Crystal & Symmetry & System & measured & Theory & Remark & Result \\
\hline
tetragonal CuGeO$_{2}$ & P4/nmm, No. 129 & at a pressure of 5 GPa & - & PBE & - & a-axis length 3.740 Å; unit-cell edge length c 7.866 Å; density 5.077 g/cm^3; mean nearest-neighbor separation 2.023 Å; min. Cu–1NN distance 1.949 Å; distance from copper to the furthest atom in its first coordination sphere 1.949 Å \\
monoclinic Fe$_{2}$Pt$_{3}$Ni$_{3}$ & C2/m, No. 12 & biaxial ε$_{∥}$ = +1%, (001) plane & - & PBE & - & a-axis length 17.57 Å; lattice constant b 2.723 Å; unit-cell edge length c 4.466 Å; density 13.62 g/cm^3; mean nearest-neighbor separation 2.577 Å; min. Pt–1NN distance 2.599 Å \\
orthorhombic MoSO$_{6}$ & Pmn2$_{1}$, No. 31 & at a pressure of 0.5 GPa & - & rev-vdW-DF2 & - & a-axis length 3.078 Å; lattice constant b 16.81 Å; unit-cell edge length c 4.146 Å; density 3.469 g/cm^3; mean nearest-neighbor separation 1.638 Å; min. Mo–1NN distance 1.695 Å \\
beta-GaAlO$_{3}$ & - & -1.6% strain applied along the [100] axis & - & PBEsol & - & a-axis length 11.91 Å; lattice constant b 3.010 Å; unit-cell edge length c 5.744 Å; density 4.800 g/cm^3; mean nearest-neighbor separation 1.808 Å; min. O–1NN distance 1.765 Å \\
W2Mo2SeTe7 & Pm & - & - & r2SCAN+rVV10 & - & a-axis length 6.228 Å; lattice constant b 3.472 Å; unit-cell edge length c 14.17 Å; density 8.306 g/cm^3; mean nearest-neighbor separation 2.715 Å; lattice parameter β (conventional cell) 91.21 degrees \\
monoclinic HfTiNb$_{2}$N$_{4}$ & P2/m, No. 10 & -1% strain applied along the [001] axis & - & PBEsol & - & a-axis length 5.353 Å; lattice constant b 3.086 Å; unit-cell edge length c 5.329 Å; density 9.355 g/cm^3; mean nearest-neighbor separation 2.156 Å; min. Ti–1NN distance 2.129 Å \\
LaSbN2Br2 & Pmm2 & - & - & PBE+D3(BJ) & - & a-axis length 3.764 Å; lattice constant b 4.138 Å; unit-cell edge length c 9.185 Å; density 5.207 g/cm^3; mean nearest-neighbor separation 2.427 Å \\
V2TaMoC4 & C2/m & - & - & PBEsol & - & a-axis length 9.950 Å; lattice constant b 3.013 Å; unit-cell edge length c 5.257 Å; density 9.131 g/cm^3; mean nearest-neighbor separation 2.082 Å; lattice parameter β (conventional cell) 99.92 degrees \\
trigonal Rb$_{2}$CuSbCl$_{6}$ & P-3m1, No. 164 & at a pressure of 3 GPa & - & PBEsol & - & a-axis length 6.910 Å; unit-cell edge length c 5.824 Å; density 3.923 g/cm^3; mean nearest-neighbor separation 2.701 Å; min. Sb–1NN distance 2.609 Å; distance from antimony to the furthest atom in its first coordination sphere 2.609 Å \\
monoclinic SnSi$_{11}$ & Cm, No. 8 & - & - & PBE & - & a-axis length 17.14 Å; lattice constant b 3.933 Å; unit-cell edge length c 7.874 Å; density 2.749 g/cm^3; mean nearest-neighbor separation 2.380 Å; lattice parameter β (conventional cell) 103.3 degrees \\
hexagonal WReTe$_{4}$ & P-6m2, No. 187 & at a pressure of 4 GPa & - & rev-vdW-DF2 & - & a-axis length 3.503 Å; unit-cell edge length c 13.33 Å; density 10.32 g/cm^3; mean nearest-neighbor separation 2.712 Å; average distance from the W site to its 6 nearest neighbors 2.728 Å \\
alpha-Sn & - & at a pressure of 6 GPa & Sn (alpha, Fd-3m) at ambient pressure: a = 6.489 Å; Sn (gray tin, Fd-3m) at ambient pressure: density 5.75 g/cm³ & LDA & - & a-axis length 6.258 Å; density 6.435 g/cm^3; mean nearest-neighbor separation 2.710 Å; min. Sn–1NN distance 2.710 Å; distance from tin to the furthest atom in its first coordination sphere 2.710 Å; dilatation ΔV/V -9.804 % \\
SrH2GeO4 & I-42d & - & - & r2SCAN & - & a-axis length 7.338 Å; unit-cell edge length c 6.731 Å; density 4.146 g/cm^3; mean nearest-neighbor separation 1.451 Å \\
Mn2SSe & R-3m & - & - & PBEsol & not the ground state & a-axis length 3.581 Å; unit-cell edge length c 17.60 Å; density 5.630 g/cm^3; mean nearest-neighbor separation 2.500 Å; min. Mn–1NN distance 2.462 Å; distance from manganese to the furthest atom in its first coordination sphere 2.612 Å \\
Zr2Ti3N5 & R-3m & +3% biaxial strain in the (0001) plane & - & PBEsol & - & a-axis length 3.174 Å; unit-cell edge length c 36.75 Å; density 6.154 g/cm^3; mean nearest-neighbor separation 2.187 Å; min. N–1NN distance 2.156 Å; distance from nitrogen to the furthest atom in its first coordination sphere 2.257 Å \\
monoclinic Sn$_{2}$Ge$_{2}$SSe$_{3}$ & Pm, No. 6 & - & - & r2SCAN+rVV10 & - & a-axis length 9.071 Å; lattice constant b 3.916 Å; unit-cell edge length c 11.18 Å; density 5.450 g/cm^3; mean nearest-neighbor separation 2.581 Å; lattice parameter β (conventional cell) 90.04 degrees \\
cubic ordered Sc$_{0.25}$Al$_{0.75}$N & Pm-3m, No. 221 & at a pressure of 8 GPa & - & PBE & - & a-axis length 4.170 Å; density 4.166 g/cm^3; mean nearest-neighbor separation 2.085 Å; min. Sc–1NN distance 2.085 Å; distance from scandium to the furthest atom in its first coordination sphere 2.085 Å; dilatation ΔV/V -3.223 % \\
tetragonal HgBr & I4/mmm, No. 139 & - & a = 4.66, c = 11.12 Å (HgCl type), density 7.51 g/cm³ & r2SCAN+D3(BJ) & - & a-axis length 4.643 Å; unit-cell edge length c 11.29 Å; density 7.652 g/cm^3; mean nearest-neighbor separation 2.588 Å; min. Hg–1NN distance 2.588 Å; distance from mercury to the furthest atom in its first coordination sphere 2.592 Å \\
orthorhombic In$_{3}$P$_{2}$As & C222, No. 21 & +1.5% strain applied along the [010] axis & - & PBE & - & a-axis length 6.003 Å; lattice constant b 18.36 Å; unit-cell edge length c 6.008 Å; density 4.828 g/cm^3; mean nearest-neighbor separation 2.604 Å; min. In–1NN distance 2.591 Å \\
tetragonal Ti$_{4}$Co$_{5}$Pt & P4/mmm, No. 123 & biaxial ε$_{∥}$ = +1%, (001) plane & - & PBE & - & a-axis length 3.057 Å; unit-cell edge length c 14.16 Å; density 8.552 g/cm^3; mean nearest-neighbor separation 2.514 Å; min. Pt–1NN distance 2.701 Å; distance from platinum to the furthest atom in its first coordination sphere 3.057 Å \\
willemite-II Si$_{3}$N$_{4}$ & - & - & Si3N4 (hexagonal): density 3.17 g/cm³ & PBEsol & - & a-axis length 6.455 Å; density 3.465 g/cm^3; mean nearest-neighbor separation 1.747 Å; min. Si–1NN distance 1.747 Å; distance from silicon to the furthest atom in its first coordination sphere 1.747 Å \\
trigonal TaSi$_{3}$C$_{4}$ & P3m1, No. 156 & - & - & PBEsol & - & a-axis length 3.136 Å; unit-cell edge length c 21.13 Å; density 5.778 g/cm^3; mean nearest-neighbor separation 1.927 Å; min. Si–1NN distance 1.890 Å; distance from silicon to the furthest atom in its first coordination sphere 1.919 Å \\
hexagonal TiTaSi$_{2}$ & P-6m2, No. 187 & biaxial ε$_{∥}$ = -2.4%, (010) plane & - & PBEsol & - & a-axis length 2.889 Å; unit-cell edge length c 8.067 Å; density 7.826 g/cm^3; mean nearest-neighbor separation 2.622 Å; min. Ta–1NN distance 2.664 Å; distance from tantalum to the furthest atom in its first coordination sphere 3.058 Å \\
Hf5GaSn3 & P63/mcm & - & a = 8.556, c = 5.786 Å (single crystal, single-crystal X-ray diffraction) & PBEsol & - & a-axis length 8.538 Å; unit-cell edge length c 5.755 Å; density 12.05 g/cm^3; mean nearest-neighbor separation 2.818 Å; min. Sn–1NN distance 2.937 Å; distance from tin to the furthest atom in its first coordination sphere 3.617 Å \\
MgSnS2 & P4/nmm & at 2 GPa & - & r2SCAN+rVV10 & - & a-axis length 4.870 Å; unit-cell edge length c 7.995 Å; density 3.628 g/cm^3; mean nearest-neighbor separation 2.567 Å; min. Mg–1NN distance 2.442 Å; distance from magnesium to the furthest atom in its first coordination sphere 2.442 Å \\
tetragonal Pb$_{2}$ZrTiO$_{6}$ & I4/m, No. 87 & biaxial ε$_{∥}$ = +1.2%, (001) plane & - & PBEsol & - & a-axis length 5.720 Å; unit-cell edge length c 8.044 Å; density 8.197 g/cm^3; mean nearest-neighbor separation 2.115 Å; min. Pb–1NN distance 2.647 Å; distance from lead to the furthest atom in its first coordination sphere 3.074 Å \\
HfO2 & P42/nmc & - & HfO2 (phase not stated): density 10.2 g/cm³ & PBEsol & - & a-axis length 3.552 Å; unit-cell edge length c 5.131 Å; density 10.80 g/cm^3 \\
tetragonal Ca$_{5}$Ni$_{2}$Cd & I4/mcm, No. 140 & - & - & PBE & - & a-axis length 7.700 Å; unit-cell edge length c 14.84 Å \\
trigonal NbMoS$_{3}$Se & P3m1, No. 156 & biaxial ε$_{∥}$ = +1.2%, (0001) plane & - & PBE+D3(BJ) & - & a-axis length 3.290 Å; unit-cell edge length c 12.12 Å; density 5.323 g/cm^3; mean nearest-neighbor separation 2.462 Å; min. Nb–1NN distance 2.447 Å; distance from niobium to the furthest atom in its first coordination sphere 2.585 Å \\
tetragonal ordered Mg$_{0.5}$Zn$_{0.5}$O & P4/mmm, No. 123 & -0.8% strain applied along the [110] axis & - & PBE & - & a-axis length 3.032 Å; unit-cell edge length c 4.301 Å; density 5.110 g/cm^3; mean nearest-neighbor separation 2.133 Å; min. Zn–1NN distance 2.133 Å; distance from zinc to the furthest atom in its first coordination sphere 2.156 Å \\
B2 TmCd & - & - & a = 3.645 Å (diffraction) & PBEsol & - & a-axis length 3.699 Å; density 9.229 g/cm^3; mean nearest-neighbor separation 3.204 Å \\
Sn$_{3}$GeSSe$_{7}$ & - & two-dimensional (2D) nanosheet & - & PBEsol & - & a-axis length 3.726 Å; lattice constant b 12.88 Å; mean nearest-neighbor separation 2.609 Å; height difference Δz between the highest and lowest atoms 3.301 Å; min. S–1NN distance 2.412 Å; distance from sulfur to the furthest atom in its first coordination sphere 2.593 Å \\